DFT results

Calculations on AlB2-type ScB$_2$ (external pressure of 15 GPa) with PBEsol yield a density of states within about 0.2 eV of the Fermi level of 0.293 states/eV per atom, a mean Fermi velocity of 6.255 10⁵ m/s, a shear modulus (Hill average) of 235.0 GPa, a Young's modulus (Hill average) of 539.8 GPa, an elastic constant C11 of 605.9 GPa and an elastic constant C12 of 79.89 GPa. In the lab, ScB2 (P6/mmm) at ambient pressure shows a Young's modulus of 480 GPa (experiment quoted from Levchenko et al.).
With PBE, we obtain for iron pyrite (FeS$_2$) (external pressure of 5 GPa) a mean electron mass of 0.36 electron masses.
With optB88-vdW, we obtain for BaAu$_2$ (No. 191) ((10-10)-plane biaxial strain: -0.5%) a density of states within about 0.2 eV of the Fermi level of 0.320 states/eV per atom, a mean Fermi velocity of 6.296 10⁵ m/s, an energy relative to the unstrained cell of 0.288 meV/atom and a mean in-plane stress, positive in tension of -0.271 GPa.
With PET-OMat-S (machine-learned potential), we obtain for w-BN (P63mc) (+1% biaxial strain in the (10-10) plane) an energy relative to the unstrained cell of 3.539 meV/atom and a mean in-plane stress, positive in tension of 9.295 GPa.
With r2SCAN, we obtain for HgBe$_2$P$_2$ (No. 164) a volume of 15.6 Å³ per atom.
Calculations on alpha-Pt$_2$Si (uniaxially strained by +0.75% along [100]) with CHGNet 0.3.0 (machine-learned potential) (remark: doubtful) yield an energy relative to the unstrained cell of 0.230 meV/atom and a uniaxial stress, positive in tension of 0.635 GPa.
Calculations on B2 AuY (Pm-3m) with PBE (remark: without LO-TO splitting) yield a top optical phonon of 97 cm⁻¹.
Calculations on wurtzite MgO (P63mc) with PBEsol yield a volume of 11.8 Å³ per atom. Experiment gives MgO (Fm-3m) a volume of 9.34 Å³/atom (diffraction).
Calculations on CsNa$_3$F$_4$ (No. 221) with PBEsol (remark: doubtful) yield a hole mass (harmonic mean over directions) of 0.997 m_e.
With revPBE, we obtain for zinc-blende AlAs (F-43m) a volume of 23.8 Å³ per atom. Measurements on it find a volume of 22.67 Å³/atom (diffraction).
Calculations on WVN$_2$ (No. 187) with PBE yield a volume of 9.6 Å³ per atom.
With SevenNet-0 (machine-learned potential), we obtain for Nb$_3$Sb (No. 223) an energy of formation of -0.23 eV per atom.
Calculations on zinc-blende CdTe (No. 216) with bond-order (force field) yield a volume of 34.1 Å³ per atom. As measured, CdTe (F-43m) has a volume of 34.01 Å³/atom (diffraction).
Calculations on rock-salt BaTe with rSCAN yield a mean electron mass of 0.37 electron masses.
With r2SCAN, we obtain for In$_2$AlAs$_3$ (No. 164) a density of states within about 0.2 eV of the Fermi level of 0.457 states/eV per atom.
With PBEsol, we obtain for nickeline (NiAs) (P63/mmc) a density of states within about 0.2 eV of the Fermi level of 0.555 states/eV per atom, a mean Fermi velocity of 5.843 10⁵ m/s, a shear modulus (Hill average) of 53.54 GPa, a Young's modulus (Hill average) of 144.0 GPa, an elastic constant C11 of 214.7 GPa and an elastic constant C12 of 133.5 GPa.
Calculations on LaScAs2 (P4/mmm) with PET-OMAD-S (machine-learned potential) yield a shear modulus (Hill average) of 28.37 GPa, a Young's modulus (Hill average) of 74.14 GPa, a highest zone-centre vibration of the computed cell of 204.3 cm⁻¹, an energy of mixing from ScAs and LaAs in the Fm-3m structure of 146.4 meV/atom, a Poisson's ratio (Hill average) of 0.307 and a longitudinal speed of sound in a polycrystal of 4.279 km/s.
Calculations on CaH$_2$ (No. 225) with LDA yield a volume of 12.4 Å³ per atom. In the lab, CaH2 (Pnma) shows a volume of 11.98 Å³/atom (diffraction).
Calculations on delafossite CuAlO$_2$ (No. 166) ((0001)-plane biaxial strain: +1%) with PBEsol (remark: doubtful) yield a mean in-plane stress, positive in tension of 3.575 GPa.
Calculations on L1₁-ordered PtCu (external pressure of 20 GPa) with r2SCAN yield a volume of 12.6 Å³ per atom.
Calculations on ScAuGe (No. 186) (external pressure of 10 GPa) with PET-OMat-S (machine-learned potential) yield a volume of 17.5 Å³ per atom. Measurements on ScAuGe (P63mc) at ambient pressure find a volume of 18.34 Å³/atom (diffraction).
Calculations on YGaN$_2$ (No. 115) ((110)-plane biaxial strain: -0.75%) with PBEsol yield a strain normal to the (110) plane of 1.062 %.
With PET-OMat-S (machine-learned potential), we obtain for TiSb$_2$ (No. 140) ((001)-plane biaxial strain: +1.5%) an energy relative to the unstrained cell of 4.454 meV/atom and a mean in-plane stress, positive in tension of 2.103 GPa.
With SCAN, we obtain for CsCl-type LiI a volume of 29.3 Å³ per atom. Measurements on LiI (Fm-3m) find a volume of 27.00 Å³/atom (diffraction).
With GW (G0W0 from PBEsol), we obtain for wurtzite SiC a computed band gap of 3.14 eV. Experiment gives SiC (P63mc) a band gap of 3.2 eV (2H).
Calculations on Ge$_2$Si (No. 141) with HSE06@PBE yield a computed band gap of 1.02 eV.
With PBE, we obtain for IrRh (P4/mmm) a volume of 14.3 Å³ per atom.
Calculations on ZrMoC (No. 109) with PBEsol yield an energy of formation of -0.35 eV per atom.
Calculations on ZnTe (No. 216) with PET-OMAD-S (machine-learned potential) yield a Poisson's ratio (Hill average) of 0.294, a longitudinal speed of sound in a polycrystal of 3.750 km/s, a transverse speed of sound in a polycrystal of 2.027 km/s and an elastic Debye temperature of 221.7 K. As measured, it has a Poisson's ratio of 0.3, a longitudinal speed of sound of 3.8 km/s (298 K) and a Debye temperature of 223 K.
With r2SCAN, we obtain for MoCo2Al (P4/mmm) an elastic Debye temperature of 612.6 K.
With r2SCAN+rVV10, we obtain for LiAlO2 (I41/amd) (remark: doubtful: it includes the strain energy of another functional's geometry) an energy of formation of -3.05 eV per atom. In the lab, LiAlO2 (P41212) shows a formation enthalpy of -1190 kJ/mol, or -3.08 eV/atom (298 K, Kubaschewski's thermochemical tables).
With r2SCAN, we obtain for L12 ScAl$_3$ a bulk modulus of 94 GPa. As measured, ScAl3 (Pm-3m) has a bulk modulus of 91.5 GPa (L12 ordered cubic, 298 K).